AlInBP3 (P3m1, #156), (11-20) facet, 5.6 Å slab; r2SCAN+D4; E_vac − E_CBM 4.29 eV
AlTa4Ge (I422, #97), neutral Ta_Ge, 24-atom simulation cell; vdW-DF2; electronic DOS in a window of about ±0.4 eV centered on the Fermi energy 0.719 states/eV per atom
NbCaSr2O6 (P2_1/c, #14), neutral Vac_Nb, 40-atom simulation cell; HSE03; electronic DOS in a window of about ±0.4 eV centered on the Fermi energy 0.123 states/eV per atom
AgAu5 (P-62m, #189); DFT-r2SCAN; mean atomic volume 17.5 Å3/atom
Ga3Zn3Hf (R-3m, #166); r2SCAN+SOC; E_f -0.19 eV/atom
MnTe2 (manganese ditelluride) (P-3m1, #164); DFT-r2SCAN; electronic DOS in a window of about ±0.4 eV centered on the Fermi energy 0.376 states/eV per atom; spin polarisation of the electronic states near the Fermi level 63.44 %; highest spin moment of any atom 3.764 μB [experiment: MnTe2 (cubic, Pa-3): ordered moment = 5 μB (for Mn, 4.2 K)]
Al3CuFe2, film, in (110) orientation,, about 8 Å thick, with gold in place of the outermost copper; DFT-PBEsol; net spin moment 0.33 μB/atom
AlAg3 (C2/m, #12); r2SCAN+SOC (remark: doubtful: it includes the strain energy of another functional's geometry); E_f -0.03 eV/atom
CoPtZn2 (Fm-3m); HISS (remark: doubtful); electronic DOS in a window of about ±0.4 eV centered on the Fermi energy 0.296 states/eV per atom
SrBaSi (Pnma, #62), (100) facet, 16.8 Å slab; DFT-r2SCAN; ionization energy 1.79 eV
BiSnBa2O6 (Fm-3m, #225), As_Sn, substitution level 1/4; DFT-r2SCAN (remark: doubtful); energy of substitution 1.10 eV
K2NiF4-type dibarium stannate; DD-r2SCANH; theoretical maximum gap around the Fermi energy 5.543 eV; theoretical HOMO-LUMO gap 5.543 eV
In2Cu7FeMg2 (Pm, #6), well-separated dopants; HSE12s; electronic DOS in a window of about ±0.4 eV centered on the Fermi energy 0.341 states/eV per atom; spin polarisation of the electronic states near the Fermi level -2.28 %; net spin magnetisation per cell 5.516 μB; highest spin moment of any atom 3.114 μB
MoTa2Ge2Si4 (C2, #5); MACE-MPA-0 (machine-learned potential); mean atomic volume 14.6 Å3/atom
ordered TiSi0.5Ge1.5 (C222, #21); PBEsol+DMFT; maximum long-time d-shell magnetic moment in the paramagnetic phase 0.094 μB; maximum instantaneous local moment of a d shell 1.639 μB
Fr3OI (P6_3/mmc, #194); DFT-HSE06 (remark: doubtful: it includes the strain energy of another functional's geometry); E_f -1.24 eV/atom
Ba2Au5Ga, (100) film, about 10 Å thick (on the ordered crystal's own axes), with Cu for the outermost Au; DFT-PBEsol; work function φ 3.55 eV
ordered PbS0.2Te0.8 (C2/m, #12); BEEF-vdW; theoretical bandgap 0.77 eV
BiIn2O5 (C2/c, #15), (110) facet, 10.0 Å slab; HSEsol+SOC (remark: doubtful: the cells may differ in a second way, such as a distortion that only some of them made, so their differences needn't come from the stated change); theoretical lowest direct band-gap energy E_dir 2.310 eV
Cu (copper) (R-3m, #166), (0001) facet, 12.4 Å slab; DFT-PBEsol (remark: doubtful: the k-mesh, or the interpolation on it, may be too coarse); work function φ 5.04 eV [experiment: Cu (Fm-3m): work function = 4.48 eV]
HfGeO4 (I41/amd), (100) surface, 10.0 Å film; r2SCAN+D3(BJ)-ATM; E_vac − E_CBM 3.57 eV
As5Te7I (P1, #1), Se_As (site 1 of 5), substitution level 1/10; r2SCAN+D3(BJ); energy of substitution 0.62 eV
Pd3Fe (C2/m, #12), Ag_Pd (site 3 of 3), substitution level 1/24; DFT-HSE06; electronic DOS in a window of about ±0.4 eV centered on the Fermi energy 0.361 states/eV per atom; spin polarisation of the electronic states near the Fermi level -45.31 %; net spin magnetisation per cell 35.22 μB; highest spin moment of any atom 3.834 μB
zircon (ZrSiO4); DFT-PBEsol; mean atomic volume 10.9 Å3/atom [experiment: volume = 10.94 Å³/atom (diffraction)]
Mn5Si3-type Zr5Si3, Ga_Si, substitution level 1/12; DFT-PBEsol; electronic DOS in a window of about ±0.4 eV centered on the Fermi energy 0.520 states/eV per atom
ReMo2SSe5 (Cm, #8); r2SCAN+D3(BJ); E_f -0.60 eV/atom
Cu2Ni5Co3 (P3m1, #156); PBEsol+SOC; electronic DOS in a window of about ±0.4 eV centered on the Fermi energy 1.126 states/eV per atom; highest spin moment of any atom 1.715 μB; magnitude of the largest atomic orbital magnetic moment 0.074 μB
NbMo3Co4Si4 (Pm); DFT-r2SCAN; electronic DOS in a window of about ±0.4 eV centered on the Fermi energy 0.647 states/eV per atom; E_mix (ref. NbCoSi and MoCoSi, both Pnma) -5.171 meV atom⁻¹
ordered In0.5Ga0.5P (R-3m, #166), (11-20) facet, 4.0 Å slab; DFT-r2SCAN; theoretical bandgap 0.84 eV [experiment: In0.5Ga0.5P (phase not stated): band gap = 1.83 eV (p-type)]
SnCo2Mn (Fm-3m, #225), Mg_Sn, substitution level 1/8; DFT-r2SCAN; electronic DOS in a window of about ±0.4 eV centered on the Fermi energy 0.686 states/eV per atom; spin polarisation of the electronic states near the Fermi level -11.60 %; net spin magnetisation per cell 40.85 μB; highest spin moment of any atom 3.462 μB
BiSc2Ba3O9 (P-3m1, #164), Ca_Ba (site 2 of 2), substitution level 1/6; rev-vdW-DF2; electronic DOS in a window of about ±0.4 eV centered on the Fermi energy 0.590 states/eV per atom
Ta3Hf (P4/mmm, #123); DFT-HSE06; speed of sound (shear waves, polycrystal) 1.689 km s⁻¹; Debye temperature (elastic) 212.9 K